Simulation summary

orthorhombic MgGeN2 in Pna21, (100) surface, 5.5 Å film by HSE03 -> ionization energy 5.54 eV
calcium chloride in Fm3̄m, (110) slab, 11.7 Å film by HSEsol -> ionization energy 7.10 eV
TiGeO₄ in Cmmm, (010) slab, 6.5 Å film by BLYP -> ionization energy 7.50 eV
SnPtS₄ in C2/m, two-dimensional crystal, 1 layer by MS2 -> ionization energy 6.35 eV
mercury telluride in P3₂21, (101̄0) slab, 15.1 Å film by HSE06@PBE -> ionization energy 5.53 eV [lab value: HgTe (F-43m): ionisation energy 5.5 eV (photoelectric threshold)]
rock salt silver chloride in Fm3̄m, (110) slab, 9.6 Å film by DFT (PBE) -> ionization energy 5.39 eV [lab value: AgCl (Fm-3m): ionisation energy 7.55 eV (UPS)]
KAg₂AsO₄ in I4̄2m, (100) slab, 5.9 Å film by r2SCAN+D4 -> ionization energy 5.56 eV
wurtzite gallium arsenide, (112̄0) slab, 6.0 Å film by DFT (PBEsol) -> ionization energy 5.34 eV [lab value: GaAs (F-43m): ionisation energy 5.5 eV (photoemission threshold)]
GeSe2 in Fdd2, (010) surface, 21.6 Å film by DFT (PBEsol) -> ionization energy 5.86 eV
orthorhombic cadmium stannate, (010) slab, 14.9 Å film by DFT (LDA) -> ionization energy 6.25 eV
3R-MoSSe, two-dimensional crystal, 2 layers by PBE+rVV10L (remark: doubtful) -> ionization energy 5.91 eV
Na2ZnSnO4 in C2/m, (010) surface, 6.3 Å film by PBEsol+D3 -> ionization energy 4.85 eV
Hf₃S₅Te in R3, two-dimensional crystal, 2 layers by PBE+D3(BJ) (remark: doubtful) -> ionization energy 5.66 eV
Pb₃Sn₂S₄Se in R3m, (112̄0) slab, 8.5 Å film by DFT (r2SCAN) -> ionization energy 4.63 eV
ordered In₀.₂₅Ga₀.₂₅Al₀.₅Sb in Cm, (010) slab, 4.4 Å film by DFT (r2SCAN) -> ionization energy 5.16 eV
boron nitride in P6̄m2, two-dimensional crystal, 2 layers by rev-vdW-DF2 (remark: doubtful) -> ionization energy 6.03 eV
ordered In₀.₅Ga₀.₂₅Al₀.₂₅As₀.₇₅P₀.₂₅ in Cm, (010) slab, 10.3 Å film by DFT (PBE) -> ionization energy 4.97 eV
orthorhombic germanium selenide, two-dimensional crystal, 4 layers by SCAN -> ionization energy 4.72 eV [lab value: GeSe (orthorhombic (GeS-type, Pnma)): ionisation energy 5.47 eV (photoemission)]
rutile germanium dioxide, (100) slab, 4.5 Å film by PBE+D3(BJ) -> ionization energy 8.39 eV
chromium sulfide bromide, two-dimensional crystal by hybrid DFT (HSE06) -> ionization energy 6.91 eV
HfTiO4, (100) film, about 12 Å thick (on the ordered crystal's own axes), with Se for the outermost O by DFT (PBE) -> ionization energy 5.98 eV
ZrSiO4, (001) film, about 8 Å thick, with S for the outermost O by DFT (PBE) -> ionization energy 5.96 eV
ordered Ga₀.₅Al₀.₅P in P3m1, (112̄0) slab, 5.8 Å film by DFT (PBEsol) -> ionization energy 5.73 eV
K₂PtS₂ in Immm, (010) slab, 6.9 Å film by DFT (LDA) -> ionization energy 4.12 eV